DFT results

Formula, Symmetry, Case, Functional, Remark, Result, experiment
InGaPSb, P3m1, "P-site Si, under -2.4% of biaxial strain in the (0001) plane (on the ordered crystal's own axes), 11.1% Si", GGA-PBE, -, lattice parameter a 4.187 Å; unit-cell edge length c 7.172 Å; average distance from the impurity site to the 4 nearest atoms 2.506 Å; atomic volume change ΔΩ/Ω_0 0.472 %, -
Zr5CN4(100) slab, C2/m, 14.0 Å film, PET-OMAD-S (machine-learned potential), -, specific surface energy 2.86 J/m², -
MgCdZn2O4, P3m1, "neutral O vacancy (site 3 of 8), 48-atom cell, from the pure elements", GGA-PBE, -, ΔE_f 3.83 eV, -
Hg2SeTe, R3m, "Hg-site Al (next to 1 Se and 3 Te), 1 in 14", PET-OMAD-S (machine-learned potential), -, energy of substitution -1.05 eV, -
CoNiSi4(101) slab, P4/mmm, 12.3 Å film, BLYP, doubtful: it includes the strain energy of another functional's geometry, specific surface energy 0.82 J/m², -
LiBaB3S6, Cc, -, GGA-PBE, -, atomic volume 23.3 Å3/atom, volume = 22.00 Å³/atom (diffraction)
BN, -, "thin (110)-oriented layer, about 8 Å thick", PBE0@PBE, -, electron affinity (EA) 3.29 eV, -
WTiO4, Cmmm, -, r²SCAN, -, density of states N(E) averaged over approximately E_F ± 0.2 eV 0.592 states/eV per atom, -
HfSnS4, P3m1, -, HSE06, -, computed maximum gap around the Fermi energy 1.935 eV; computed ε(lowest unoccupied) − ε(highest occupied) 1.935 eV, -
BiVC2, P3m1, "two-dimensional structure, 1 layer", PBE+D3(BJ), -, cleavage energy 0.65 J/m², -
NaLiTaNbO6, C2, -, optB88-vdW, doubtful: the cell and its end members may not have kept one structure, Li2TaNbO6–Na2TaNbO6 mixing energy (C2 endmembers as reference) 0.752 meV per atom, -
Sb4AsTe4Br, -, "neutral Sb vacancy (site 4 of 4) in a sheet, 20-atom cell, from the pure elements", r²SCAN, doubtful: it includes the strain energy of another functional's geometry, ΔE_f 1.10 eV, -